Simulation summary

The (001) face of triclinic LiCdBO₃ (lithium cadmium borate) (space group P-1) (16.5 Å film) was studied in HISS+SOC, where its calculated minimum vertical band gap equals 5.394 eV.
The (010) surface of Cs5H4Br (space group C2/m) (9.1 Å film) was studied in HSEsol, where its calculated minimum vertical band gap equals 3.142 eV.
Within HISS, the (110) face of orthorhombic KNaPdSe₂ (space group Cmc2₁) (3.6 Å film) is found to have a calculated minimum vertical band gap of 1.983 eV.
The (101) surface of MgZrN2 (space group I41/amd) (16.0 Å film) was studied in HISS, where its calculated minimum vertical band gap equals 2.597 eV.
Within HSE12, the (100) face of orthorhombic CuO₃Y (space group Pnma) (12.4 Å film) is found to have a calculated minimum vertical band gap of 2.252 eV.
The (001) face of ullmannite-type BiIrSe (9.4 Å film) was studied in HSE, where its calculated minimum vertical band gap equals 0.748 eV.
Within HSE, the (010) face of monoclinic Ca₂LaO₆Ta (space group C2/m) (11.7 Å film) is found to have a calculated minimum vertical band gap of 4.153 eV.
The (100) surface of Cs2MgI4 (space group I4/mmm) (11.6 Å film) was studied in HSE, where its calculated minimum vertical band gap equals 3.891 eV.
tetragonal B₂C₂Ca (space group I4/mcm) was studied in HSE, where its calculated minimum vertical band gap equals 1.664 eV.
Cs2ThI6 (space group Fm-3m) was studied in HSE, where its calculated minimum vertical band gap equals 4.036 eV.
The (010) face of monoclinic BiPSr₂Zn (space group P2₁/m) (4.5 Å film) was studied in HISS+SOC, where its calculated minimum vertical band gap equals 1.574 eV.
Within HSE, orthorhombic ordered Hg₀.₂Zn₀.₈S₀.₈Se₀.₂ (space group Imm2) is found to have a calculated minimum vertical band gap of 2.171 eV.
The (001) face of monoclinic ScSe₂ (space group C2/m) (15.7 Å film) was studied in HISS, where its calculated minimum vertical band gap equals 2.391 eV.
The (110) face of monoclinic OsP₄Ru (space group P2/m) (5.0 Å film) was studied in HSE, where its calculated minimum vertical band gap equals 0.922 eV.
Within HISS, the (010) face of monoclinic ordered Mg₀.₂Zn₀.₈Se₀.₈Te₀.₂ (space group Cm) (6.1 Å film) is found to have a calculated minimum vertical band gap of 3.338 eV.
The (001) surface of SrHN (space group Cmcm) (8.1 Å film) was studied in HSE, where its calculated minimum vertical band gap equals 2.264 eV.
Within HSE12s, an isolated sheet of monoclinic Mo₂S₅TeW (space group Cm) (2 layers) is found to have a calculated minimum vertical band gap of 1.139 eV and a hole effective mass (harmonic mean over directions) of 1.449 mₑ.
Within HSE, tetragonal CdGeS₄Tl₂ (space group I-42m) is found to have a calculated minimum vertical band gap of 1.592 eV.
The (110) face of cubic H₆OsSr₂ (space group Fm-3m) (8.0 Å film) was studied in HSE, where its calculated minimum vertical band gap equals 2.475 eV.
Within GGA-PBEsol, the (001) face of orthorhombic Cl₃HgTl (space group Pnma) (13.9 Å film) is found to have a calculated minimum vertical band gap of 2.738 eV. Measurements on bulk Cl3HgTl (Pnma) find a band gap of 2.74 eV (single crystal, 292 K, optical absorption edge).
The (010) face of orthorhombic AgCaSb (space group Pnma) (6.8 Å film) was studied in HSE12, where its calculated minimum vertical band gap equals 1.048 eV.
Within N12-SX, NaAlAsO4F (space group C2/c) is found to have a calculated minimum vertical band gap of 6.228 eV.
Cs2PtHgBr6 (space group I4/mmm) was studied in HSE, where its calculated minimum vertical band gap equals 2.051 eV.
Within HSE, an isolated sheet of orthorhombic ordered GeSe₀.₅Te₀.₅ (space group Pmc2₁) (2 layers) (remark: doubtful: the cells may differ in a second way, such as a distortion that only some of them made, so their differences needn't come from the stated change) is found to have a calculated minimum vertical band gap of 0.935 eV.
Within HSE, the (100) face of tetragonal Pb₄SSe₄Sn (space group I4/m) (4.8 Å film) is found to have a calculated minimum vertical band gap of 0.857 eV.
Within HSE, the (100) face of tetragonal AsCu₂GaSe₄ (space group I-42m) (5.7 Å film) is found to have a calculated minimum vertical band gap of 0.573 eV.
trigonal SSe₅Zr₃ (space group P31m) was studied in HSEsol, where its calculated minimum vertical band gap equals 1.876 eV.
Within GGA-PBEsol, the (100) face of tetragonal I₂Na₄O (space group I4/mmm) (4.6 Å film) is found to have a calculated minimum vertical band gap of 2.273 eV.
perovskite-type cadmium metagermanate was studied in HSEsol+SOC, where its calculated minimum vertical band gap equals 2.912 eV.
The (001) surface of CsBeF3 (space group P212121) (12.9 Å film) was studied in HISS+SOC, where its calculated minimum vertical band gap equals 9.250 eV.
The (11-20) face of rhombohedral ordered In₀.₂Al₀.₈P₀.₆Sb₀.₄ (space group R3m) (4.1 Å film) was studied in GGA-PBEsol, where its calculated minimum vertical band gap equals 1.855 eV.
Within HISS, cubic KNaRbSb (space group F-43m) is found to have a calculated minimum vertical band gap of 1.565 eV and a hole effective mass (harmonic mean over directions) of 0.397 mₑ.